r2SCAN + spin-orbit coupling predicts that CrFeCoGe (Imm2) has a MAE per unit volume of 1.03 MJ/m³ and an E$_{MCA}$ of 0.10 meV per magnetic atom.
r²SCAN predicts that ZrCoP (P63/mmc) has a real part of the relative permittivity at 633 nm of 1.2 and a dielectric loss factor ε″ at 633 nm wavelength of 14.
r²SCAN gives VWMo (Cm) an avg. Bader vol. (V) of 10.6 Å³, an avg. Bader vol. (W) of 17.9 Å³ and an avg. Bader vol. (Mo) of 16.2 Å³.
HSE predicts that ZnAl$_2$Se$_4$ (I$\bar{4}$) has a computed direct band gap of 3.30 eV, a computed energy gap including spin-orbit interaction of 3.17 eV and a computed smallest direct gap including spin–orbit coupling (SOC) of 3.17 eV. In experiments on it, the band gap is 3.52 eV (13 K, optical energy gap) and the band gap is 3.5 eV (single crystal, 298 K).
r²SCAN predicts that LaOF (Pnma) has a formation energy per atom of -4.1 eV atom⁻¹. Experiment gives LaOF (R-3m) a formation enthalpy of -1211 kJ/mol (powder, 298 K, oxide melt drop solution calorimetry).
r2SCAN+rVV10 predicts that NpH$_2$Br$_6$ (Pnnm) has an E$_{hull}$ of 29 meV per atom, an atomisation energy per atom of 3.03 eV atom⁻¹, a calculated density of 4.73 g cm⁻³ and a SOC-corrected formation energy of -0.972 eV atom⁻¹.
r2SCAN shifted to the HSE06 gap gives BaSr(CN2)Cl2 (Cm) an optical absorption edge at 1 μm⁻¹ (direct transitions only) of 5.67 eV, a computed absorption onset energy minus bandgap of 0.43 eV, an optical absorption edge at 10 μm⁻¹ (direct transitions only) of 5.75 eV, a direct contribution to the absorption coefficient at 589 nm of 0.00 per μm and a theoretical maximum power conversion efficiency of a 0.5 μm thick solar cell from direct absorption of 0.0 %.
r²SCAN gives GdHg (Pm$\bar{3}$m) an imaginary part of the dielectric constant due to interband transitions at 0.5 eV of 21, an imaginary part of the dielectric constant due to interband transitions at 0.75 eV of 34, an imaginary part of the dielectric constant due to interband transitions at 1 eV of 45, an imaginary part of the dielectric constant due to interband transitions at 1.25 eV of 25, an imaginary part of the dielectric constant due to interband transitions at 1.5 eV of 20 and an imaginary part of the dielectric constant due to interband transitions at 2 eV of 14.